Simulation summary

PBEsol predicts that the (100) surface plane of K4H3F (I4/mmm, tetragonal) (8.2 Å slab) has a calculated smallest direct gap of 3.222 eV. HSE06+D3 gives a 2D slab of LuSbI6 (C2, monoclinic) (3 layers thick) a calculated smallest direct gap of 3.318 eV. HSE06 predicts that the (010) surface plane of sodium carbodiimide (Na2CN2) (C2/m, monoclinic) (14.8 Å slab) has a calculated smallest direct gap of 3.952 eV. HSE06 gives a 2D slab of h-boron nitride (3 layers thick) a calculated smallest direct gap of 6.126 eV. Experiment gives BN (hexagonal (h-BN), P63/mmc) a smallest direct gap of 6.45 eV (film, doped, 300 K, photocurrent excitation spectroscopy).